Simulation summary

When CdZnSn2O6 [R3] (+2.25% uniaxial strain along [0001]) is calculated with HSE06@PBE, the calculated direct gap Eg,dir is 2.993 eV.
When ordered Sc₀.₅In₀.₅N [No. 156] is calculated with GW (G0W0 from PBE), the calculated direct gap Eg,dir is 2.267 eV.
We ran DFT-PBE on seifertite (silicon(IV) oxide) [No. 60] and found that its calculated direct gap Eg,dir is 5.251 eV. When SiO2 (P42/mnm) is measured, the optical gap is 8.75 eV (single crystal, 290 K, optical absorption threshold).
We ran revTPSS on SiGe₅ [No. 119] and found that its calculated direct gap Eg,dir is 0.500 eV.
We ran HSE06@PBE on CdH2O2 [P-3m1] (+4.5% uniaxial strain along [11-20], other dimensions held) and found that its calculated direct gap Eg,dir is 3.603 eV.
We ran DFT-HSE06 on Al₂ScInO₆ [No. 14] and found that its calculated direct gap Eg,dir is 3.474 eV.
We ran r2SCAN+rVV10 on ordered Ga₀.₅Al₀.₅As₀.₅Sb₀.₅ [No. 160] and found that its calculated direct gap Eg,dir is 0.879 eV.
We ran HSE06@PBE on WSSe [No. 156] and found that its calculated direct gap Eg,dir is 1.412 eV. When WSSe (alloy, P63/mmc) is measured, the optical gap is 1.77 eV (1 layer, micro-photoluminescence peak).
When ordered Hf₀.₅Ti₀.₅O₂ [No. 166] is calculated with DFT-r2SCAN, the calculated direct gap Eg,dir is 2.110 eV.
We ran DFT-r2SCAN on ordered MgIn₀.₅Ga₁.₅O₄ [No. 166] (-0.8% isotropic strain within the (0001) plane) and found that its calculated direct gap Eg,dir is 3.428 eV.
We ran r2SCAN+D3(BJ) on Ga₂InP₂As [No. 156] (under 6 GPa) and found that its calculated direct gap Eg,dir is 0.975 eV.
When an isolated sheet of germanium(II) sulfide is calculated with PW91+SOC, the calculated direct gap Eg,dir is 1.911 eV.